Computed values

According to GGA-PBEsol, SnTiSi2O7 [#5] (on the lattice of SnZrSi2O7) has a calculated min. direct gap of 1.839 eV.
According to PET-MAD-S 1.6 (machine-learned potential), TlPbGaF6 [#143] (remark: without LO-TO splitting) has a highest phonon wavenumber at q = 0 (without LO–TO splitting) of 516 1/cm.
According to MACE-MPA-0 (machine-learned potential), MnFeCo6B4 [#38] has a S-wave velocity of the polycrystalline material of 3.961 km s⁻¹ and a Debye temperature Θ_D from the average sound velocity of 636.3 K.
At the vdW-DF-C09 level, indium metal [#139] shows a calculated electronic band gap of 0.00 eV. In the lab, In (I4/mmm) shows a band gap of 0 eV (a metal, no gap).
At the GGA-PBEsol level, Na3In2GaO6 [#162] (+1% uniaxial strain along [0001]) shows a low-frequency dielectric constant of 12.9.
At the PET-OMat-S (machine-learned potential) level, NiCu3Ga2 [#164] shows a G_Hill of 27.96 GPa, a modulus of elasticity (Hill average) of 77.67 GPa, an elastic stiffness constant C11 of 159.0 GPa, an elastic stiffness constant C12 of 114.8 GPa, an elastic stiffness constant C13 of 80.51 GPa and an elastic stiffness constant C33 of 180.3 GPa.
According to PBEsol+DMFT, wolframite-type nickel(II) molybdate [#13] (+2% biaxial strain in the (010) plane) (remark: not the ground state) has a largest long-lived d-shell local moment in the paramagnetic state of 1.844 Bohr magnetons and a largest instantaneous d-electron local moment of 1.893 Bohr magnetons.
According to r²SCAN+SOC, NbTi2Mo5 [#139] (on the lattice of NbW2Mo5) has a DOS near E_F (about ±0.2 eV) of 1.057 states/eV per atom.
At the LDA level, Zn2STe [#156] shows a volume of 22.7 Å^3/atom.
At the GGA-PBEsol level, Ba2SrB2O6 [#12] shows a Debye temperature Θ_D from the average sound velocity of 353.4 K.
At the rev-vdW-DF2 level, Sb2S2Te [#12] shows a heat of formation of -0.21 eV/atom.
According to MACE-MPA-0 (machine-learned potential), La5Nb2O12 [#12] has a K_0 of 130 GPa.
According to HSE, Ga6PN3Sb2 [Cm] has a heat of formation of 0.00 eV/atom.
According to rev-vdW-DF2, TeSe2 [#12] (-4.5% biaxial strain in the (100) plane) has a lattice parameter a of 10.34 angstrom, a unit-cell edge length b of 3.784 angstrom, a cell parameter along the c axis of 4.898 angstrom, a D_calc of 5.287 g/cc, an average distance from each atom to its closest neighbor of 2.541 angstrom and a shortest Se nearest-neighbour distance of 2.414 angstrom.
At the GGA-PBEsol level, LiBaSrCuO4 [Pmmm] (remark: doubtful) shows an electron band mass of 1.47 m_0.
At the r²SCAN level, LiVPtZn [F-43m] (remark: doubtful: the gap is so narrow that the bands may be inverted) shows an electron band mass of 0.40 m_0.
According to GGA-PBEsol, Hg7Se6Te [#160] (at 2 GPa) has a calculated electronic band gap of 0.00 eV.
According to GGA-PBEsol, Pb4Se3S [#221] has a S-wave velocity of the polycrystalline material of 1.914 km s⁻¹ and a Debye temperature Θ_D from the average sound velocity of 209.2 K.
According to GGA-PBEsol, Cu2Sn2AsBiSb2 [#5] has a heat of formation of 0.10 eV/atom.
According to HSE06+D3(BJ), NiSe2 [P-3m1] (+2.4% biaxial strain in the (0001) plane) has a calculated electronic band gap of 0.00 eV.
At the optPBE-vdW level, Ti3Se [#63] shows a DOS near E_F (about ±0.2 eV) of 0.820 states/eV per atom.
According to rVV10, WZrS2Se2 [P3m1] (+1.6% biaxial strain in the (0001) plane) has a DOS near E_F (about ±0.2 eV) of 0.350 states/eV per atom, a strain energy of 6.656 meV per atom and a direction-averaged in-plane stress σ_ip (positive for tension) of 2.927 GPa.
According to DD-RSH-CAM, In2Al2P3As [#160] (-1% uniaxial strain along [0001]) has a calculated electronic band gap of 1.72 eV.
At the r²SCAN level, Zn5Se3Te2 [#12] shows a DOS near E_F (about ±0.2 eV) of 0.158 states/eV per atom.
According to HSE, tripotassium phosphide [#191] (remark: doubtful) has a calculated electronic band gap of 0.20 eV.
According to r²SCAN, V2In2N [R-3m] has a heat of formation of -0.53 eV/atom.
According to GGA-PBEsol, HgZn3STe3 [#160] has a volume of 27.2 Å^3/atom.
According to HSE, Be2Sn2PAs3 [#5] (+3% biaxial strain in the (001) plane, other dimensions held) has a calculated electronic band gap of 1.35 eV.
According to r²SCAN, Sc2AlF9 [#164] has a heat of formation of -4.13 eV/atom.
According to evGW0@PBEsol, La2SeSCl2 [#31] has a calculated electronic band gap of 3.06 eV.
According to r²SCAN, Zr6Nb [#148] has a volume of 22.4 Å^3/atom.
At the BEEF-vdW level, CuAgIn2Se2Te2 [#1] (+2.25% shear strain between [010] and [100]) shows a strain energy of 1.013 meV per atom and a tangential stress of 0.465 GPa.